DFT results

With the Bethe-Salpeter equation (on r2SCAN's bands), we obtain for Al16O48Sb15Tl (R3) (gap: HSE06) a S_1 exciton binding energy (BSE) of 0.552 eV and a singlet–triplet energy gap ΔE_ST of 447.9 meV.

With HSE06, we obtain for α-gallium(II) telluride a HSE06 band gap of the free-standing monolayer of 2.16 eV.

With r²SCAN, we obtain for GaNi2O4 (Fd-3m) a largest atom-resolved magnetic moment of 1.33 μB, a magnetization of 0.51 T, an absolute value of the spin polarization at E_F of 100 % and an energy gain of the FM state over the most stable alternative spin configuration of 8 meV per magnetic atom.

With r²SCAN, we obtain for Nd2MgIr2 (Immm) a crystal density of 10.36 g/cm³, a formation energy ΔE_cp relative to the most competing phases of -3 meV atom⁻¹ and a total density of states (TDOS) at E_F of 0.60 per eV per atom.

Calculations on Ge2N3Na (Cmc21) with r²SCAN yield a crystal density of 4.78 g/cm³, a formation energy ΔE_cp relative to the most competing phases of -124 meV atom⁻¹ and an E_coh per atom of 4.21 eV/atom.

Calculations on rubidium aluminate (Fd-3m) with r2SCAN+rVV10 yield a compression modulus of 103 GPa.

With r²SCAN, we obtain for Bi7O72SbV24 (C2) a crystal density of 4.12 g/cm³, a formation energy ΔE_cp relative to the most competing phases of 50 meV atom⁻¹ and an E_coh per atom of 5.48 eV/atom.

Calculations on a (11-3) slab of Ni3ScSi2 (C2/m) with r²SCAN yield an E_vac − E_F of 4.60 eV.

With r2SCAN+U, we obtain for ordered MgW0.5Mo0.5O3 (P1) a largest atom-resolved magnetic moment of 1.72 μB, a magnetization of 0.00 T and an energy gain of the FM state over the most stable alternative spin configuration of -27 meV per magnetic atom.

Calculations on CuNiZr2 (P21/m) with r²SCAN yield a compression modulus of 131 GPa.

Calculations on the (20-21) surface of CaNi4B (P6/mmm) (no spin) with r²SCAN yield a surface formation energy of 1.92 J/m².

Calculations on a (101) slab of CuGaGeTe4 (I-4) with r²SCAN yield a surface formation energy of 0.39 J/m².

Calculations on AsCuSe (Pbcn) with TASK yield a calculated VBM–CBM gap of 0.28 eV.

Calculations on V_Zn^{0} in ordered Mg0.5Zn0.5Se (Pmn21) with r2SCAN+rVV10 yield a vacancy-induced change in total magnetic moment of 2 μB.

With HSE06, we obtain for Pb4TiO10 (P-1) a calculated VBM–CBM gap of 1.29 eV.

Calculations on KMgSbTe3 (P21/m) with r2SCAN+rVV10 yield a G of 12 GPa and a Young's modulus E of 29 GPa.

Calculations on Ca3O6S (R-3) with r²SCAN yield a weighted surface energy γ̄ (Wulff shape) of 0.69 J/m², a percentage area of the main crystallographic form in the equilibrium habit of 59 %, a Wulff shape flatness of 1, an equilibrium crystal shape (ECS) elongation of 1.35, a Wadell sphericity of the Wulff polyhedron of 0.91 and a formation energy at a particle size of 5 nm of -2.353 eV/atom.

Calculations on LiGe2Te3 (Pnma) with r2SCAN+rVV10 yield a magnetic moment per atom of 0.00 μ_B/atom.

Calculations on AgCdInS3 (C222) with r2SCAN+rVV10 yield a crystal density of 4.88 g/cm³, a formation energy ΔE_cp relative to the most competing phases of 12 meV atom⁻¹ and an E_coh per atom of 3.35 eV/atom.

Calculations on a (130) slab of La4O2Si (Cmcm) with r²SCAN yield an E_vac − E_F of 2.65 eV.

Calculations on As3Ga5Te3 (Cm) with HSE06 yield a calculated minimum vertical gap between the valence and conduction bands of 0.94 eV.

Calculations on the (100) surface of BaLa2O4 (Pnma) with r²SCAN yield a surface formation energy of 0.79 J/m².

Calculations on AsGdTe (Pnma) with r²SCAN yield a heat of formation of -1.35 eV/atom.

Calculations on lithium nickelate (C2/m) with r2SCAN+U+rVV10 yield a heat of formation of -1.50 eV/atom. Experimentally, LiNiO2 (R-3m) has a formation enthalpy of -593.2 kJ/mol (powder, 298 K, high-temperature oxide melt drop solution calorimetry).

With r²SCAN, we obtain for B2O6ScY (R-3) a volume of 10.9 A^3/atom.

Calculations on a (100) slab of La2SnTe (I41/amd) with r²SCAN yield a surface formation energy of 0.54 J/m².

With r2SCAN+rVV10, we obtain for tungsten hemiboride (I4/mcm) a crystal density of 17.19 g/cm³, a formation energy ΔE_cp relative to the most competing phases of -14 meV atom⁻¹, an E_coh per atom of 7.97 eV/atom and a total density of states (TDOS) at E_F of 0.54 per eV per atom. As measured, W2B (I4/mcm) has a density of 17.09 g/cm³ (tetragonal, theoretical density).

With RPBE, we obtain for the (010) surface of monoclinic As2Se3 (P21/c) a hydrogen adsorption energy calculated with the RPBE functional of 0.93 eV.

Calculations on Lu7Ni2Te2 (Imm2) with PBEsol yield a crystal density of 10.27 g/cm³, a formation energy ΔE_cp relative to the most competing phases of -9 meV atom⁻¹ and a total density of states (TDOS) at E_F of 0.78 per eV per atom.

Calculations on Cl24MnRh7Se36 (P1) with r2SCAN+rVV10 (remark: the magnetic order is undecided) yield a magnetic moment per atom of 0.06 μ_B/atom.

With rev-vdW-DF2, we obtain for BaPt (P63/mmc) a magnetic moment per atom of 0.00 μ_B/atom.

With r²SCAN, we obtain for PtSnTb (P-62m) a G of 59 GPa and a Young's modulus E of 153 GPa.